Computed values

formula	space group	case	functional	calculated minimum direct band gap [eV]	experiment
CNORb	R3m	-	HSE06	5.865	-
GaI<sub>4</sub>NaRb<sub>2</sub>	P2/m	external pressure of 2 GPa	r2SCAN	3.344	-
Al<sub>2</sub>O<sub>3</sub>	R3m	cell parameters taken from Ga<sub>2</sub>O<sub>3</sub>	HSE06	4.858	unstrained Al2O3 (α, R-3c): band gap = 8.8 eV (direct)
S<sub>3</sub>Sb<sub>2</sub>	R-3m	-	r²SCAN+D3(BJ)	0.559	S3Sb2 (Pnma): smallest direct gap = 1.72 eV (single crystal, optical absorption)
ordered Ga<sub>0.4</sub>Al<sub>0.6</sub>N	R3m	-1.2% biaxial strain parallel to (0001)	GW (G0W0@r²SCAN)	4.605	Ga0.4Al0.6N (alloy, wurtzite, P63mc): band gap = 4.72 eV (film, 295 K, optical transmission)
ordered ZnS<sub>0.8</sub>Se<sub>0.2</sub>	Imm2	-	RS-DDH	3.164	-
CsO<sub>3</sub>Ta	R-3	-	DD-RSH-CAM	7.528	-
wurtzite CdO	P6<sub>3</sub>mc	-	HSE06	1.125	CdO (rock salt, Fm-3m): smallest direct gap = 2.3 eV